Formula  Space group  Case  experiment  Method  Remark  Result
TaMo3S8  -  freestanding sheet, keeping the TaMo3Se8 lattice  -  r²SCAN  -  E_vac − E_F 6.06 eV
LaLuAl2O6  I-42m, #121  -  -  r²SCAN  -  hole effective mass (harmonic mean over directions) 1.143 m_0
cubic perovskite LaCrO3  -  -  LaCrO3 (Pnma): formation enthalpy -1536 kJ/mol (298.15 K, from solid-state cell emf measured at 875-1175 K)  WC  not the ground state; doubtful: it includes the strain energy of another functional's geometry  ΔE_f -2.78 eV atom⁻¹
Ga2PSb  P-4m2, #115  biaxially strained by +2% in the (001) plane  -  PET-OMAD-S (machine-learned potential)  without LO-TO splitting  highest-frequency Γ mode without LO–TO splitting 310 cm^-1
alpha-quartz SiO2  -  -1.5% equibiaxial strain in (0001), other strain components zero  SiO2 (amorphous): electron mass 0.5 m_e (film, tunnelling effective mass, thermally grown thin oxide, Fowler-Nordheim tunnelling)  r2SCAN+rVV10  -  conduction-band effective mass 0.48 m_0
TaNb2WC2  P3m1, #156  biaxially strained by -2% in the (0001) plane  -  PBE  -  DOS near E_F (about ±0.4 eV) 0.388 states/eV per atom; strain energy 18.37 meV/atom; average in-plane stress (tensile positive) -10.96 GPa
GeSi2N4  Pm, #6  [001] axis strained uniaxially by -1.6%  -  PBEsol  -  hole effective mass (harmonic mean over directions) 1.099 m_0; strain energy 2.355 meV/atom; uniaxial stress (tension positive) -4.083 GPa
Ni3Al4  C2/m  -  -  PBEsol  -  shortest Ni–X distance (X in the first shell) 2.376 Å; d_max from Ni to its first coordination shell 2.491 Å
ZrSi2O6  C222  -  -  PBEsol  doubtful  hole effective mass (harmonic mean over directions) 1.979 m_0
InNbO4  Cmmm, #65  biaxially strained by +2.4% in the (010) plane  unstrained InNbO4 (P2/c): volume 11.96 Å³/atom (diffraction)  PET-OMat-S (machine-learned potential)  -  cell volume per atom 13.4 Å³/atom
MnBi2S4  -  freestanding sheet, isotropic in-plane strain of -1%  -  PBEsol  -  maximum spin magnetic moment on a single atom 4.243 Bohr magnetons; strain energy 1.785 meV/atom; mean in-plane 2D stress (positive = tensile) -1.371 N/m
ScBi2GaO6  R-3  -  -  PBEsol  -  hole effective mass (harmonic mean over directions) 1.624 m_0; polycrystalline shear modulus in the Voigt-Reuss-Hill approximation 66.13 GPa; VRH-averaged elastic modulus E 166.4 GPa; elastic constant C11 246.0 GPa; elastic constant C12 96.81 GPa